{"compound": "intermetallic NaMnBi", "space_group": "P4/nmm, tetragonal", "system": "-1.5% biaxial strain in the (110) plane", "experiment": "unstrained NaMnBi (P4/nmm): ordered moment = 4.5 μB (powder, for Mn, 16 K, neutron diffraction)", "method": "DFT (PBE)", "hole mass (harmonic mean over directions) [m_e]": 0.299, "largest spin moment on one atom [μB]": 3.694, "energy relative to the unstrained cell [meV/atom]": 2.165, "mean in-plane stress, positive in tension [GPa]": -0.851}
{"compound": "strontium hafnium ruthenium oxide Sr₂HfRuO₆", "space_group": "P4/mmm, tetragonal", "method": "SevenNet-l3i5 (machine-learned potential)", "volume [Å³/atom]": 13.3}
{"compound": "Si3Ge2Sn", "space_group": "P3m1", "method": "PW91", "remark": "doubtful: it includes the strain energy of another functional's geometry", "formation energy [eV/atom]": 0.10}
{"compound": "ordered MoSe₁.₅Te₀.₅", "space_group": "Pmm2, orthorhombic", "system": "-2.25% biaxial strain in the (010) plane", "method": "MACE-MPA-0+D3(BJ) (machine-learned potential)", "volume [Å³/atom]": 20.8}
{"compound": "Gd₂AuGeSi₂", "space_group": "Fmmm, orthorhombic", "method": "PBE+U", "formation energy [eV/atom]": -0.72}
{"compound": "barium aluminum zirconium oxide BaAl₂ZrO₆", "space_group": "P2₁/m, monoclinic", "method": "DFT (PBEsol)", "formation energy [eV/atom]": -2.94}
{"compound": "barium strontium titanium oxide BaSrTi₂O₆", "space_group": "P4mm, tetragonal", "method": "DFT (PBE)", "remark": "doubtful", "hole mass (harmonic mean over directions) [m_e]": 1.284}
{"compound": "L12 TaCo3", "space_group": "Pm-3m", "experiment": "a = 3.67 Å (diffraction), density = 12.25 g/cm³ (α, Cu3Au type, X-ray density, metastable phase, X-ray diffraction)", "method": "DFT (PBEsol)", "lattice constant a [Å]": 3.587, "density [g/cm³]": 12.87, "mean distance to the nearest neighbour [Å]": 2.537}